DFT results

* Sr(N3)F (P21/m): hybrid DFT (HSE06) computed E_gap 5.7 eV
* magnesium manganese hydride Mg3MnH7 (No. 194): hybrid DFT (HSE06) computed E_gap 3.5 eV
* Co2IrPd intermetallic (No. 123): DFT (r2SCAN) computed E_gap 0.0 eV
* SrB4O7 (No. 31): hybrid DFT (HSE06) computed E_gap 9.2 eV; vs measured: optical gap = 10.33 eV (orthorhombic Pmn21, optical absorption edge)
* LiFe3Cl9 (Cc): r2SCAN+U+rVV10 computed E_gap 1.4 eV
* Rh4InSn6 intermetallic (No. 121): DFT (r2SCAN) computed E_gap 0.0 eV
* cesium potassium titanium bromide CsK2TiBr6 (No. 1): hybrid DFT (HSE06) computed E_gap 2.7 eV
* Ni2ZrGe (P63/mmc): hybrid DFT (HSE06) computed E_gap 0.0 eV
* LaAtBr (Cmcm): hybrid DFT (HSE06) computed E_gap 0.0 eV
* BaCu(TeO3)2 (No. 15): hybrid DFT (HSE06) computed E_gap 3.9 eV
* yttrium nickel platinum silicide Y2NiPtSi4 (No. 38): DFT (r2SCAN) computed E_gap 0.0 eV
* cesium rubidium selenide CsRbSe3 (No. 36): hybrid DFT (HSE06) computed E_gap 1.7 eV
* nickel vanadium sulfide NiV2S6 (No. 12): hybrid DFT (HSE06) computed E_gap 0.0 eV
* Ni5MnO4(BO3)2 (No. 26): hybrid DFT (HSE06) computed E_gap 0.0 eV
* calcium copper chromium sulfide CaCuCrS3 (No. 11): hybrid DFT (HSE06) computed E_gap 1.4 eV
* PaPdGeH (No. 156): hybrid DFT (HSE06) computed E_gap 0.3 eV
* EuH2SiO4 (No. 122): hybrid DFT (HSE06) computed E_gap 3.0 eV
* rubidium potassium silver phosphide Rb2K3AgP2 (No. 194): hybrid DFT (HSE06) computed E_gap 1.0 eV
* BaTaAsO6 (No. 149): hybrid DFT (HSE06) computed E_gap 4.1 eV
* NbAu2Zn3 (P4/mmm): DFT (r2SCAN) computed E_gap 0.0 eV
* lithium cerium iodide LiCe2I6 (No. 2): hybrid DFT (HSE06) computed E_gap 0.8 eV
* C6H7K2NO9S (No. 2): hybrid DFT (HSE06) computed E_gap 2.7 eV
* Hf2RuPd intermetallic (No. 123): DFT (r2SCAN) computed E_gap 0.0 eV
* rubidium plutonium chloride RbPu2Cl5 (No. 140): hybrid DFT (HSE06) computed E_gap 1.1 eV
* potassium silver indium fluoride K2AgIn3F12 (No. 166): hybrid DFT (HSE06) computed E_gap 4.4 eV
* Ba2RuOF6 (No. 9): hybrid DFT (HSE06) computed E_gap 0.4 eV
* Ca3Cu4Sn4 (C2/m): DFT (r2SCAN) computed E_gap 0.0 eV
* lanthanum iron aluminum oxide La2FeAlO6 (No. 148): GW (G0W0@r2SCAN) computed E_gap 3.4 eV
* BaGeMoO6 (No. 149): hybrid DFT (HSE06) computed E_gap 3.0 eV
* ordered Mg0.75Zn0.25Te (No. 215): hybrid DFT (HSE06) computed E_gap 2.8 eV
* MnNiRh14 intermetallic (No. 123): DFT (r2SCAN) computed E_gap 0.0 eV
* USb2O6 (No. 12): hybrid DFT (HSE06) computed E_gap 2.6 eV